formula, space group, measured, method, remark, computed band gap [eV]
zircon-type ScAsO4, I41/amd, -, r²SCAN+rVV10, -, 4.7
KLaSiO4, Pnma, -, DD-r²SCANH with spin-orbit coupling, -, 8.1
Bi2MgTe4, R-3m, -, DFT-HSE06, -, 1.4
BiAl(BO3)2, C2, -, DFT-HSE06, -, 5.5
ordered In0.875Al0.125Sb, F-43m, -, DFT-HSE06, -, 0.5
1T-PtS2, P-3m1, "band gap 0.7 eV (powder, quoted from Hulliger)", DFT-HSE06, -, 1.8
PbSnTeSe, R3m, -, HSEsol, -, 0.3
Bi8Cd16Sb7AsO48, R3, -, r²SCANh, -, 3.2
Hg2Tl2Te, R-3m, -, DFT-HSE06, -, 0.0
Ag16Mg8Ge7O28(CO4), I-4, -, DFT-HSE06, -, 2.0
SmBiTe3, R3m, -, HSE06+D3, 4f levels left out, 1.1
ReCo5Al4, P4/mmm, -, DFT-r2SCAN, -, 0.0
Tl4V2O7, P-3m1, -, an optimally tuned hybrid with spin-orbit coupling, -, 3.4
Sr2GaTaO6, I4/m, -, evGW0, -, 6.6
InMo3Se3, P63/m, "band gap 0 eV (a metal, no gap)", r²SCAN+rVV10, -, 0.0
LuGa3Al8P12, P1, -, B3LYP, -, 3.0